{"compound": "Ni₂AgCuIn₂ intermetallic", "space_group": "P3m1", "system": "(11-20) in-plane biaxial strain of -2%", "method": "DFT (LDA)", "volume [Å³ per atom]": 14.2}
{"compound": "Sc₂Al₃AgSe₈ (scandium aluminum silver selenide)", "space_group": "Imm2", "method": "rev-vdW-DF2", "volume [Å³ per atom]": 23.7}
{"compound": "Ba₅P₄ (barium phosphide)", "space_group": "Cmce", "system": "(001) in-plane biaxial strain of +1.5%", "method": "DFT-r2SCAN", "volume [Å³ per atom]": 33.6, "experimental value": "unstrained Ba5P4 (Pnma): volume 32.10 Å³/atom (diffraction)"}
{"compound": "Hf2Ta3MoC6", "space_group": "P-3m1", "method": "MS1", "volume [Å³ per atom]": 11.3}
{"compound": "Al₄NPAs₂", "space_group": "Amm2", "method": "DFT-HSE06", "volume [Å³ per atom]": 18.6}
{"compound": "Ca2La4CoNi3", "space_group": "Cm", "method": "DFT-PBEsol", "volume [Å³ per atom]": 25.1}
{"compound": "Pb₂GeSeTe₂", "space_group": "Imm2", "method": "DFT-r2SCAN", "volume [Å³ per atom]": 31.1}
{"compound": "Al₂AgS₃I", "space_group": "Cm", "method": "MACE-MPA-0 (machine-learned potential)", "volume [Å³ per atom]": 25.4}
{"compound": "In₂Hg₂Cu₂TeS₅", "space_group": "P1", "method": "r2SCAN+D3(BJ)+SOC", "volume [Å³ per atom]": 23.7}
{"compound": "Ti₄AlAg₃ intermetallic", "space_group": "I4/mmm", "method": "PET-OMAD-S (machine-learned potential)", "volume [Å³ per atom]": 16.1}
{"compound": "ZrFeRhGa", "space_group": "F-43m", "system": "+0.75% biaxial strain in the (001) plane", "method": "DFT-r2SCAN", "volume [Å³ per atom]": 14.7}
{"compound": "Ruddlesden-Popper Ba2PbO4", "space_group": "I4/mmm", "method": "rev-vdW-DF2", "volume [Å³ per atom]": 18.2, "experimental value": "volume 17.44 Å³/atom (diffraction)"}